Calculated properties

| Compound | Space group | Case | measured | Theory | Remark | Volume [Å^3/atom] |
|---|---|---|---|---|---|---|
| tetragonal Y2MnFeO6 | P4/mmm, No. 123 | - | - | DFT-PBE | - | 10.9 |
| tetragonal Cd3BN3 | P4/mmm, No. 123 | - | - | rVV10 | - | 14.0 |
| cubic tripotassium antimonide | - | - | volume = 38.29 Å³/atom (diffraction) | DFT-PBEsol | - | 37.0 |
| monoclinic HgZn3S4 | Pm, No. 6 | - | - | DFT-PBEsol | - | 20.7 |
| trigonal MoSiC2 | P3m1, No. 156 | ordered, space group P3m1, 38% unlike pairs | - | DFT-PBE | - | 11.7 |
| trigonal NiAg2In | P3m1, No. 156 | under an applied pressure of 4 GPa | - | DFT-PBEsol | - | 15.9 |
| diamond-cubic germanium | Fd-3m, No. 227 | - | volume = 22.63 Å³/atom (diffraction) | DFT (LDA) | - | 22.2 |
| pyrochlore-type lanthanum zirconium oxide | - | +1.5% [001] uniaxial strain | unstrained La2Zr2O7 (Fd-3m): volume = 14.35 Å³/atom (diffraction) | DFT-PBE | - | 14.7 |
| Al2PSb | P3m1 | - | - | PBEsol+D3 | - | 24.5 |
| rhombohedral K4CdAs2 | R-3m, No. 166 | - | volume = 38.42 Å³/atom (diffraction) | DFT-PBE | - | 39.5 |
| orthorhombic Cu12Sn3Sb | Pmm2, No. 25 | +0.75% (001) biaxial strain | - | DFT-r2SCAN | - | 14.2 |
| NaPF4 | Cmcm | - | - | DFT-r2SCAN | - | 15.1 |
| tetragonal Cu4SbAs | P4mm, No. 99 | +1% [100] uniaxial strain | - | DFT-PBEsol | - | 14.9 |
| orthorhombic CoNi2B3 | Cmcm, No. 63 | - | - | PET-OMat-S (machine-learned potential) | - | 7.9 |
| cubic platinum monogermanide (PtGe) | Pm-3m, No. 221 | - | PtGe (Pnma): volume = 16.08 Å³/atom (diffraction) | DFT (LDA) | - | 15.1 |
| RhTe | P63/mmc | - | volume = 19.51 Å³/atom (diffraction) | DFT-r2SCAN | - | 20.0 |
| monoclinic Ge4SSe2Te | Pm, No. 6 | - | - | rev-vdW-DF2 | - | 24.1 |
| BaSrTi2O6 | Pmm2 | +0.5% biaxial strain in the (100) plane | - | rigid-ion Morse (force field) | doubtful | 12.5 |
| rock salt mercuric telluride | Fm-3m, No. 225 | - | HgTe (F-43m): volume = 34.01 Å³/atom (diffraction) | DFT (LDA) | - | 26.2 |
| GeSi3 | P2/m | - | - | Tersoff (force field) | - | 20.6 |
| cubic MoRu2Al | Fm-3m, No. 225 | - | - | DFT-PBEsol | - | 13.9 |
| orthorhombic HfTiN | Cmmm, No. 65 | -1.2% [010] uniaxial strain | - | DFT-PBEsol | - | 13.4 |
| LiHfZr2 | Pmm2 | at 6 GPa | - | DFT (LDA) | - | 18.8 |
| monoclinic SnGeSi2O8 | C2, No. 5 | - | - | MACE-MPA-0 (machine-learned potential) | - | 16.8 |
| trigonal AlBP2 | P3m1, No. 156 | - | - | revPBE | - | 16.4 |
| cubic Ni3Pd | Fm-3m, No. 225 | under an applied pressure of 7.5 GPa | - | DFT-PBEsol | - | 11.2 |
| hexagonal TaMoTe4 | P-6m2, No. 187 | - | - | rev-vdW-DF2 | - | 26.1 |
| KBaTi2O6 | P4/mmm | +0.8% biaxial strain in the (001) plane | - | DFT (LDA) | - | 12.2 |
| trigonal Li2RhAlO4 | P-3m1, No. 164 | - | - | AM05 | - | 10.9 |
| tetragonal Zr2N2O | I4/mmm, No. 139 | under an applied pressure of 1.5 GPa | - | DFT-PBEsol | - | 17.4 |
| tetragonal LiYMn2F8 | I422, No. 97 | - | - | PBE+U | - | 12.3 |
| Hf3Nb2N5 | R-3m | -0.5% uniaxial strain along [1-100] | - | DFT-r2SCAN | - | 11.2 |